1. Pd₂TeSe₆ [No. 162]: TM V/N 21.4 Å³ per atom
2. InGa₄P₂N₂Sb [No. 8], P = 7.5 GPa: DFT-LDA mean density of states in a window of roughly ±0.2 eV centred on EF 0.099 states/eV per atom
3. intermetallic TaW₃Cu₂ [No. 65]: HISS calculated electronic band gap 0.00 eV
4. intermetallic Co₄CuIn₃ [No. 123]: r2SCAN meta-GGA mean density of states in a window of roughly ±0.2 eV centred on EF 0.580 states/eV per atom, spin polarisation of the electronic states near the Fermi level -43.73 %, Hill shear modulus 55.84 GPa, E_VRH 145.9 GPa, C11 163.5 GPa, C12 113.0 GPa
5. MgZn₅S₄Se₂ [No. 156]: GW (G₀W₀@HSE06) calculated electronic band gap 3.27 eV
6. hexagonal Al₄SiC₄, uniaxially strained by -2% along [0001]: HSE06 hybrid DFT calculated electronic band gap 1.96 eV [measured: unstrained Al4SiC4 (hexagonal wurtzite-type Al4SiC4, P63mc): band gap = 2.5 eV (phase modulated spectroscopic ellipsometry)]
7. Cd3HgS2Se2 [R3m], +0.8% biaxial strain in the (11-20) plane: PET-OMat-S (machine-learned potential) V/N 28.4 Å³ per atom
8. intermetallic NbAu₆Zn [No. 123]: DFT-LDA mean density of states in a window of roughly ±0.2 eV centred on EF 0.470 states/eV per atom
9. TlI-type SnS: r²SCAN+rVV10 V/N 23.9 Å³ per atom [measured: SnS (Pnma): volume = 24.19 Å³/atom (diffraction)]
10. IrTi7 [I4/mmm]: DFT (PBEsol) mean density of states in a window of roughly ±0.2 eV centred on EF 1.707 states/eV per atom, energy per atom referenced to the Fm-3m structure -122.8 meV/atom
11. VW₃Se₈ (vanadium tungsten selenide) [No. 25], biaxial ε∥ = -0.5%, (010) plane: GFN1-xTB (tight binding) V/N 17.8 Å³ per atom
12. intermetallic Zn₂Ni₁₂CuAg [No. 65]: SevenNet-0 (machine-learned potential) formation energy 0.01 eV per atom